Formula; Symmetry; Case; Theory; Average volume per atom [Å3/atom]; measured
Fe₃O₂F₅; C222₁; -; r2SCAN+U; 11.2; -
cubic perovskite PbGeO₃; -; -; DFT (LDA); 11.0; PbGeO3 (R-3): volume 17.08 Å³/atom (293 K, diffraction)
KFeTiO4; Pc; -; r2SCAN+U; 18.3; -
NaMn2O4; C2/m; -; r2SCAN+U; 10.8; -
CNCl; Pmmn; -; r2SCAN+D4; 19.8; volume 21.63 Å³/atom (diffraction)
TiFe₂BeP; P4/nmm; non-spin-polarized; r2SCAN+rVV10; 11.2; -
H₂Cl₂O₅; P1; -; r2SCAN+D4; 13.8; -
GdRh₆InB₂; Fm-3m; -; DFT (r2SCAN); 14.3; -
TaCrSi; Pnma; -; DFT (r2SCAN); 14.4; -
LiFeAs; P6₃mc; -; DFT (r2SCAN); 15.6; LiFeAs (P4/nmm): volume 14.94 Å³/atom (100 K, diffraction)
Cs₃NiO₂(O₂); P-1; -; r2SCAN+U; 22.6; -
CrThOsO₆; P312; -; r2SCAN+U; 12.8; -
HgF₃; Cmmm; -; DFT (r2SCAN); 16.7; -
CaLa₃V₄O₁₂; Pm; -; DFT (r2SCAN); 11.7; -
Bi₂ScGaO₆; Cm; -; vdW-DF3-opt2; 14.0; -
PdInSn; R-3m; non-spin-polarized; DFT (r2SCAN); 22.2; -